DFT results

With OFR2, we obtain for Hf$_2$SbS (R3m) an electronic DOS in a window of about ±0.2 eV centered on the Fermi energy of 0.588 states/eV per atom and a mean carrier speed at the Fermi energy of 4.988 10⁵ m/s. Calculations on CaPbF$_6$ (R$\bar{3}$) with PBEsol (remark: doubtful: it relaxed to a cell whose proportions differ from the given one's by over 8%) yield a V/N of 18 Å3/atom. Calculations on r-BN (-1% uniaxial strain along [11-20]) with HSE06 yield a calculated minimum vertical band gap of 6.120 eV. When BN (hexagonal (h-BN), P63/mmc) is measured, the smallest direct gap is 6.4 eV (film, 300 K, photocurrent spectroscopy). Calculations on YInGe$_2$O$_7$ (C2) (-2% biaxial strain in the (001) plane) with HSE06 yield a calculated bandgap energy of 4.9 eV. Calculations on Mg$_2$TiCu (I4/mmm) with r2SCAN yield a ΔE$_f$ of 0.0 eV per atom. Calculations on Al$_3$PAs$_2$ (Cmc2$_1$) with HSE06 yield a calculated minimum vertical band gap of 2.777 eV. Calculations on ZnNbF$_6$ (P312) with OFR2 yield a V/N of 13 Å3/atom. Calculations on V3Te2 (I4/mmm) with SCAN+rVV10 yield a V/N of 19 Å3/atom. Calculations on Sr$_2$SnS$_4$ (Ama2) with BEEF-vdW yield a V/N of 28 Å3/atom. When it is measured, the volume is 26.61 Å³/atom (diffraction). With MACE-MPA-0 (machine-learned potential), we obtain for RbNaMg2As2 (P4mm) a ΔE$_f$ of -0.6 eV per atom. With PBEsol, we obtain for LaAsO$_4$ (I4$_1$/amd) a V/N of 15 Å3/atom. Calculations on Li (Im$\bar{3}$m) (-2.4% uniaxial strain along [001]) with HISS yield a V/N of 21 Å3/atom. As measured, unstrained Li (Im-3m) has a volume of 21.05 Å³/atom (20 K, diffraction). With PBEsol, we obtain for K$_3$MoO$_3$F$_3$ (R3) a frequency of the lowest Γ-point optical mode (negative values denote imaginary frequencies) of 81.71 cm-1, an average electronic part of the relative permittivity of 2.501, a n$_{avg}$ (long-wavelength limit, mean over directions) of 1.582 and a n$_e$ − n$_o$ of -0.075. Calculations on Sc3C2 (R-3c) with r²SCAN+SOC yield a ΔE$_f$ of -0.6 eV per atom. With evGW@r²SCAN, we obtain for Ga$_2$AlBP$_4$ (P$\bar{4}$2m) a calculated minimum vertical band gap of 2.132 eV. Calculations on SrCa2O3 (P-3m1) (at 3 GPa) with r2SCAN (remark: without LO-TO splitting) yield a highest phonon wavenumber at q = 0 (without LO–TO splitting) of 518 cm-1. Calculations on Ru$_3$PtNi$_2$ (P3m1) with PET-OMat-S (machine-learned potential) yield an elastic stiffness constant C$_{44}$ of 79.11 GPa, a polycrystalline Poisson's ratio ν (Hill average) of 0.311, a v$_L$ (polycrystal) of 5.497 km s⁻¹, a speed of sound (shear waves, polycrystal) of 2.881 km s⁻¹ and a Debye temperature from elastic constants of 405.0 K. With r²SCAN+D3(BJ), we obtain for CsKIn2O2 (Cm) a V/N of 25 Å3/atom. With SevenNet-0 (machine-learned potential), we obtain for Nb$_2$VRh (Ama2) a frequency of the lowest Γ-point optical mode (negative values denote imaginary frequencies) of 88.75 cm-1. With HISS, we obtain for WSi$_5$C$_6$ (P3m1) (remark: without LO-TO splitting) a highest phonon wavenumber at q = 0 (without LO–TO splitting) of 958 cm-1. With PBEsol, we obtain for ordered BaS$_{0.5}$Te$_{0.5}$ (P4/mmm) (remark: without LO-TO splitting) a highest phonon wavenumber at q = 0 (without LO–TO splitting) of 135 cm-1. Calculations on Ga$_3$PN$_2$ (Cmc2$_1$) with PBEsol yield a V/N of 14 Å3/atom. Calculations on LaYNi$_8$Ge$_2$ (Immm) with r2SCAN yield a density of 8.259 g/cc, an average nearest-neighbor distance of 2.490 Å, an a-axis lattice constant of 5.079 Å, a lattice parameter b of 7.987 Å, a unit-cell parameter c of 8.352 Å and an average distance from La to its 18 nearest neighbors of 3.080 Å. With revTPSS, we obtain for In3AlN3As (Pmm2) an electronic DOS in a window of about ±0.2 eV centered on the Fermi energy of 0.111 states/eV per atom. Calculations on NaAlAsH (P6$_3$mc) with HSE06 yield an a-axis lattice constant of 3.986 Å, a unit-cell parameter c of 10.90 Å, a density of 2.789 g/cc and an average nearest-neighbor distance of 2.056 Å. With PBEsol+U, we obtain for BaSnV$_2$O$_8$ (P$\bar{3}$m1) (remark: doubtful) a CBM effective mass of 3.27 m0. With PBEsol, we obtain for CaPtAu$_2$ (P4/mmm) a V/N of 18 Å3/atom. Calculations on MgAl$_2$Se$_4$ (I$\bar{4}$2m) (+3% biaxial strain in the (001) plane, other dimensions held) with PBEsol (remark: without LO-TO splitting) yield a highest phonon wavenumber at q = 0 (without LO–TO splitting) of 390 cm-1. Calculations on ordered Ge$_{0.5}$Sn$_{2.5}$C (R3m) with optPBE-vdW yield an electronic DOS in a window of about ±0.2 eV centered on the Fermi energy of 0.317 states/eV per atom. Calculations on K$_3$RbBeAs$_2$ (R3m) with r²SCAN+D3(BJ)-ATM yield a low-frequency dielectric constant of 8. With WC, we obtain for ordered Sn$_{0.25}$Ge$_{1.75}$Pb (P3m1) (remark: doubtful) an electronic DOS in a window of about ±0.4 eV centered on the Fermi energy of 0.264 states/eV per atom. Calculations on ordered Mg$_{0.4}$Cd$_{0.4}$Zn$_{0.2}$Se (I$\bar{4}$m2) with PBEsol yield a frequency of the lowest Γ-point optical mode (negative values denote imaginary frequencies) of 36.40 cm-1.